RbNaSnF6 (Pbcn): theory against experiment

### Volume
| source | value | notes |
|---|---|---|
| r2SCAN+rVV10 | 15.58 Å³/atom | calculated |
| DFT-r2SCAN | 16.07 Å³/atom | calculated |
| lab | 16.30 Å³/atom | diffraction |